Simulation summary

Calculations on orthorhombic YRhGe (space group No. 62) with LDA yield a volumetric mass density of 8.24 g/cm³ and an electronic density of states at the Fermi level N(E_F) of 0.44 per eV per atom. With PBEsol, we obtain for NbBeB (space group I41md) a constant-volume pressure rise per kelvin at 300 K from DFT-PBEsol of 3.75 MPa/K. With r²SCAN+rVV10, we obtain for Sn4O(PO4)2 (space group I-4) a ΔE_f of -1.88 eV atom⁻¹. With HSE06, we obtain for tetragonal CaBeI4 (space group No. 88) a theoretical minimum direct band gap of 4.14 eV. When LaP (Fm-3m) is measured, the volume is 27.34 Å³/atom (diffraction). Calculations on NaCl-type lanthanum phosphide with PBEsol yield a mean atomic volume of 26.7 Å³ per atom. Calculations on CsCl-type ammonium chloride (space group No. 215) with r²SCAN+rVV10 yield a mean atomic volume of 9.1 Å³ per atom. Calculations on tetragonal Na2Sm3Hg2Tl2 (space group No. 139) with r2SCAN yield a volumetric mass density of 8.68 g/cm³, a decomposition energy ΔE_d (compound minus competing phases) of 23 meV atom⁻¹ and an electronic density of states at the Fermi level N(E_F) of 0.62 per eV per atom. With r2SCAN, we obtain for cubic Nb3Os (space group No. 225) a phonon-limited resistivity at 300 K along the most conductive direction (r2SCAN) of 7.23 μΩ·cm, a maximum-to-minimum directional resistivity ratio from the r²SCAN functional of 1, a resistivity due to phonon scattering at 77 K, calculated with Ziman's formula of 0.86 μΩ·cm, a r2SCAN phonon-limited TCR at 300 K of 0.38 % per K, a Drude relaxation time at 300 K (r2SCAN) of 16.8 fs and a r2SCAN plasma frequency of 6.36 eV.